Simulation summary

Calculations on 3C-SiC in F4̄3m with HSE06 with spin-orbit coupling where it matters, averaged at 300 K, over all directions yield an average hole effective mass (HSE06) of 0.68 m_e. Experimentally, SiC (F-43m) has a hole mass of 0.45 m_e (3C).
Calculations on orthorhombic Be₂CdSe₃ in Fdd2 with HSE06 with spin-orbit coupling where it matters, averaged at 300 K, over all directions yield an average hole effective mass (HSE06) of 0.63 m_e.
Calculations on AlAs with HSE06 with spin-orbit coupling where it matters, averaged at 300 K, over all directions yield an average hole effective mass (HSE06) of 0.56 m_e.
Calculations on orthorhombic Zr₂HfN₄ in Cmcm with HSE06 with spin-orbit coupling where it matters, averaged at 300 K, over all directions yield an average hole effective mass (HSE06) of 0.82 m_e.
Calculations on tetragonal BeCu₂GeTe₄ in I4̄ with HSE06 with spin-orbit coupling where it matters, averaged at 300 K, over all directions yield an average hole effective mass (HSE06) of 0.37 m_e.
Calculations on AgIn3As2Te2 in P-4m2 with HSE06 with spin-orbit coupling where it matters, averaged at 300 K, over all directions yield an average hole effective mass (HSE06) of 0.39 m_e.
Calculations on orthorhombic Ga₃InN₄ in Pmn2₁ with HSE06 with spin-orbit coupling where it matters, averaged at 300 K, over all directions yield an average hole effective mass (HSE06) of 1.28 m_e.
With HSE06 with spin-orbit coupling where it matters, averaged at 300 K, over all directions, we obtain for B3 AlP (carriers: holes) an average hole effective mass (HSE06) of 0.69 m_e.
With HSE06 with spin-orbit coupling where it matters, averaged at 300 K, over all directions, we obtain for orthorhombic SrN₆ in Fddd an average hole effective mass (HSE06) of 4.88 m_e.
Calculations on α-ZnP₂ with HSE06 with spin-orbit coupling where it matters, averaged at 300 K, over all directions yield an average hole effective mass (HSE06) of 0.61 m_e. In experiments on ZnP2 (P21/c), the hole mass is 4.27 m_e (along a, exciton reflectivity and transmission spectra).
Calculations on tetragonal AlGaCu₂Te₄ in I4̄ with HSE06 with spin-orbit coupling where it matters, averaged at 300 K, over all directions yield an average hole effective mass (HSE06) of 0.45 m_e.
With HSE06 with spin-orbit coupling where it matters, averaged at 300 K, over all directions, we obtain for monoclinic HgAg₂SiSeS₃ in Cm an average hole effective mass (HSE06) of 1.01 m_e.